Formula; Symmetry; Case; Functional; Remark; Theoretical bandgap energy [eV]; expt.
orthorhombic PdSn; -; +1.5% uniaxial deformation along [100]; rSCAN; -; 0.0; unstrained PdSn (B31, Pnma): band gap 0 eV (a metal, no gap)
rhombohedral Mn3V4; #166; -; r2SCAN; -; 0.0; -
tetragonal O4VW; #109; +1.5% uniaxial deformation along [100]; WC; -; 0.0; -
tetragonal AgAuY; #107; -; HISS; -; 0.0; -
CaIrO3; P6322; at 2 GPa; LDA; -; 0.0; CaIrO3 (post-perovskite, Cmcm) at ambient pressure: band gap 0.34 eV (resistivity)
Cu2HgSnS4; I-4; -; HSE06; -; 0.7; Cu2HgSnS4 (I-42m): band gap 0.83 eV (powder, UV/Vis/NIR diffuse reflectance)
Sr2ScTaO6; P4/mmm; on the lattice of Ba2ScTaO6; PBEsol; -; 1.4; -
In7GaTe3Se5; P3m1; -; HSE06+D3; -; 0.7; -
tetragonal copper cadmium germanium selenide; -; uniaxially strained by +2.4% along [110], zero transverse strain; HSE06; -; 0.8; unstrained Cu2CdGeSe4 (I-42m): band gap 1.29 eV (300 K)
orthorhombic BaGa5Ir2; #71; [001]–[100] shear strain: +3%; HSE06; -; 0.0; -
hematite (ferric oxide); -; under an applied pressure of 2.5 GPa; vdW-DF-cx; doubtful: the result may owe much to the strain of another method's geometry; 0.0; Fe2O3 (R-3c) at ambient pressure: band gap 2.1 eV (300 K)
Sr3Cr2O8; R-3m; -0.75% uniaxial strain along [0001]; r2SCAN; -; 0.0; -
monoclinic MoO4Zn2; #15; -1.2% uniaxial deformation along [010]; HSE06; -; 1.1; -
tetragonal Fe2Ga4Sc; #139; under an applied pressure of 6 GPa; PBEsol+DMFT; -; 0.0; -
cubic GeHf2Si; #225; under an applied pressure of 12 GPa; r2SCAN; -; 0.0; -
tetragonal AsBaPRu2; #107; -; BLYP; -; 0.0; -
trigonal Al3As3InP; #156; -; ωB97X; -; 6.0; -
rhombohedral LaCrO3 (lanthanum chromite); #167; -; HSE06; -; 4.5; LaCrO3 (orthorhombic, Pnma): optical gap 3.4 eV (optical measurement)
hexagonal NaNbSe2; #187; constrained to the NaNbS2 lattice; PBEsol; -; 0.5; -
orthorhombic BMg2Pt4; #65; under an applied pressure of 12 GPa; r2SCAN; -; 0.0; -
C4H7BrINS2; Cc; at 6 GPa; DSH; -; 4.2; -
trigonal C2Mg2TaTi3; #156; -; LDA; -; 0.0; -
cubic NiPt7; #225; ferromagnetic; BEEF-vdW; -; 0.0; -
tetragonal AsCuSe4; #82; -; AM05; -; 0.0; -
tetragonal Ba2Cu3Se2Te2; #139; constrained to the Ba2Ag3Se2Te2 lattice; HSE06; -; 0.0; -
tetragonal PbSe4Zn2; #82; constrained to the Zn2SnSe4 lattice; GW (G₀W₀@HSE06); -; 1.1; -
tetragonal Fe2MnNi; #123; (001) biaxial strain, ε_∥ = +1.6%, ε_⊥ = 0; r2SCAN; -; 0.0; -
monoclinic HfS2Se2Ti; #8; -; SCAN+rVV10; -; 0.3; -
monoclinic CoFe2Pt3; #10; -; HSE06; -; 0.0; -
monoclinic C4H12Al2B12Cl12; #14; under an applied pressure of 3 GPa; DD-r2SCANH; -; 5.7; -
rutile (titanium dioxide); -; -; PBEsol+U; -; 2.2; band gap 3.1 eV (rutile)
orthorhombic NNbO2Sr; #46; -; revM06; -; 4.6; NNbO2Sr (alloy, I4/mcm): band gap 1.9 eV (optical absorption edge)